Calculations on Cs2NaNbOF5 in I4mm, tetragonal with DFT-PBEsol yield a ΔEf of -2.81 eV/atom.
With DFT-HSE06, we obtain for ordered VSe1.5Te0.5 in R3m, rhombohedral a density of states N(E) averaged over approximately EF ± 0.2 eV of 0.132 states/eV per atom, a degree of spin polarisation around EF of 37.59 % and a largest atomic spin magnetic moment of 1.434 Bohr magnetons.
With DFT (LDA), we obtain for C4H5BrClN3 in P-1, triclinic (at p = 1.5 GPa) (remark: doubtful) a directionally averaged hole effective mass (harmonic mean) of 1.363 mₑ.
Calculations on LuBiO3 in R3c, rhombohedral with PBEsol+D3(BJ) yield a ΔEf of -2.59 eV/atom.
Calculations on Sc2Y2GaP5 in R-3m, rhombohedral with DFT (LDA) (remark: doubtful: it includes the strain energy of another functional's geometry) yield a ΔEf of -1.24 eV/atom.
With DFT-HSE06, we obtain for copper germanium selenide (Cu2GeSe3) in Cmc2_1, orthorhombic (biaxial ε∥ = -1%, (010) plane) an atomic volume of 21.6 Å³/atom. In experiments on unstrained Cu2GeSe3 (Cc), the volume is 21.48 Å³/atom (293 K, diffraction).
Calculations on C52H46O4 in P-1, triclinic with TM yield a directionally averaged hole effective mass (harmonic mean) of 2.662 mₑ.
Calculations on TiPt3Al5 in Imm2, orthorhombic (+3% uniaxial strain parallel to [100]) with DFT-PBEsol yield an atomic volume of 17.5 Å³/atom.
Calculations on Co6Sn5Al in Cmmm with DFT-PBEsol yield a density of states N(E) averaged over approximately EF ± 0.4 eV of 0.673 states/eV per atom, a degree of spin polarisation around EF of -40.18 % and a largest atomic spin magnetic moment of 0.712 Bohr magnetons.
With GLLB-SC, we obtain for KTlO in C2/m, monoclinic (-0.8% uniaxial strain parallel to [100]) a directionally averaged hole effective mass (harmonic mean) of 1.870 mₑ.
Calculations on C3H6CrN2O6 in P2_1/m, monoclinic with r²SCAN+rVV10 yield a unit cell dimension b of 6.349 Å, a unit cell dimension c of 8.163 Å, a density of 2.024 g/cm³, a nearest-neighbor distance averaged over all atoms of 1.194 Å and an angle β between the conventional lattice vectors a and c of 112.4 degrees.
With evGW0@r²SCAN, we obtain for Hf2ZrSiC4 in P3m1, trigonal (P3m1 ordered phase, 10% dissimilar pairs) a calculated band-gap energy of 1.54 eV.